Simulation summary

rhombohedral Ag₅BrF₄ (R-3m, no. 166) | r2SCAN+rVV10 | atomic volume: 14.9 Å³ per atom
BaCdTe2 (P63mc) | r2SCAN meta-GGA | atomic volume: 40.5 Å³ per atom
SrCu2Sn2 (C2/m) | r2SCAN meta-GGA | E_f: -0.38 eV atom⁻¹
tetragonal CdInGaSe₄ (I-4, no. 82) | r2SCAN+rVV10 | net magnetic moment μ: 0.00 μB per atom
ε-Au₃In | r2SCAN meta-GGA | net magnetic moment μ: 0.00 μB per atom
orthorhombic Cs₄LuSc₃O₈ (P2₁2₁2₁, no. 19) | r2SCAN meta-GGA | net magnetic moment μ: 0.00 μB per atom
cubic ZrAs (Fm-3m, no. 225) | PBEsol, at 300 K with vibrations | mean atomic volume at room temperature from the PBEsol functional with lattice vibrations: 19.91 Å³ per atom; vs experimental value: ZrAs (P63/mmc): volume 20.16 Å³/atom (diffraction)
tetragonal RbRh₂P₂ (P4/nmm, no. 129) | r2SCAN+rVV10 | net magnetic moment μ: 0.00 μB per atom
cubic LaCd₃ (Fm-3m, no. 225) | r2SCAN meta-GGA | ρ: 7.89 g cm⁻³ | energy relative to the most stable decomposition products: 20 meV/atom | Fermi-level density of states: 0.40 per eV per atom
rhombohedral PbSnO₃ (R3c, no. 161) | DFT (PBEsol) | ρ: 9.12 g cm⁻³; vs experimental value: PbSnO3 (phase not stated): density 8.1 g/cm³
tetragonal Rb₃TlCl₄ (P4/mmm, no. 123) | r2SCAN+rVV10 | net magnetic moment μ: 0.00 μB per atom
TmAg2SbS4 (C2) | r2SCAN+rVV10, at 0 K, by one route | spontaneous polarization P_s: 34.0 μC/cm2
orthorhombic ZrTa₄H₅ (Cccm, no. 66) | r2SCAN meta-GGA | ρ: 12.81 g cm⁻³ | energy relative to the most stable decomposition products: 86 meV/atom | cohesion energy: 5.18 eV atom⁻¹ | Fermi-level density of states: 0.22 per eV per atom
tetragonal YBi₂O₄I (P4/mmm, no. 123) | r2SCAN+D4 | conduction-band effective mass: 0.24 m₀
cubic Cs₂MgSiCl₆ (Fm-3m, no. 225) | r2SCAN+rVV10 | net magnetic moment μ: 0.00 μB per atom
tetragonal CaPd₂Cd₂ (I4/mmm, no. 139) | r2SCAN meta-GGA | net magnetic moment μ: 0.00 μB per atom
rhombohedral InAsTe₂ (R-3m, no. 166) | HSE06+D3 | ρ: 6.89 g cm⁻³
cubic Na₅Li₄NS₃ (P-43m, no. 215) | r2SCAN meta-GGA | E_f: -0.91 eV atom⁻¹
Li5H3(OH)2 (I4/mmm) | r2SCAN+D4 | net magnetic moment μ: 0.00 μB per atom
trigonal LiPd₃Al₆ (P-3m1, no. 164) | r2SCAN meta-GGA | smallest principal plasma frequency ħω_p: 6.39 eV | α_sol (flat surface): 22 % | localised surface plasmon Q factor (−ε_1/ε_2) for 633 nm light: 4.60 | reflectivity R(λ = 633 nm): 89 % | visible light transmission (VLT) at 10 nm film thickness: 69 %
BeCN2 (Cm) | a calculation of effective masses (r2SCAN on HSE06's structure, without spin-orbit coupling) (remark: or more) | heaviest principal electron mass: 50 m₀ | highest hole effective mass in any crystal direction: 50 m₀
monoclinic Sc₂Zr₂OSe₆ (C2/m, no. 12) | r2SCAN+rVV10 | net magnetic moment μ: 0.00 μB per atom
GaAlTeO6 (P312) | DFT (PBE) | ρ: 5.69 g cm⁻³ | energy relative to the most stable decomposition products: 85 meV/atom | cohesion energy: 4.70 eV atom⁻¹
orthorhombic OsSbP (Pmn2₁, no. 31) | vdW-DF3-opt2 | atomic volume: 18.1 Å³ per atom
ThSnCl8 (C2) | r2SCAN+rVV10 | E_f: -1.81 eV atom⁻¹
trigonal MnPdAs₂ (P-3m1, no. 164) | r2SCAN, from the Fermi surface | mean intraband plasma frequency: 4.60 eV
cubic Pt₂Ga (Fm-3m, no. 225) | r2SCAN meta-GGA | r2SCAN resistivity of a square wire of width 8 nm at room temperature: 18.5 micro-ohm cm
Sr2Au2GaSi (P-6m2) | r2SCAN meta-GGA | ρ: 7.42 g cm⁻³ | cohesion energy: 3.69 eV atom⁻¹ | Fermi-level density of states: 0.472 per eV per atom
tetragonal CuGaGeS₄ (I-4, no. 82), temperature: 300 | Boltzmann equation in PET-MAD, on a structure that the potential relaxed and DFT didn't | off-diagonal fraction κ_OD/κ_L at room temperature (phonon Boltzmann transport, MLFF): 1 % | four-phonon scattering fraction for heat-carrying phonons at room temperature (BTE, MLIP): 17 % | cutoff MFP giving half of the total lattice thermal conductivity at room temperature by the BTE with a machine-learned force field: 135.6 nm
tetragonal GaAlCl₄ (P4/n, no. 85) | DD-r2SCANH with spin-orbit coupling | calculated VBM–CBM gap: 6.50 eV
cubic ScHO (F-43m, no. 216) | r2SCAN+D4 | atomic volume: 9.7 Å³ per atom
tetragonal NaB₂PO₆ (P4₃, no. 78) | r2SCAN, of the electrons alone, at long wavelengths | optical refractive index: 1.609 | n_max − n_min: 0.001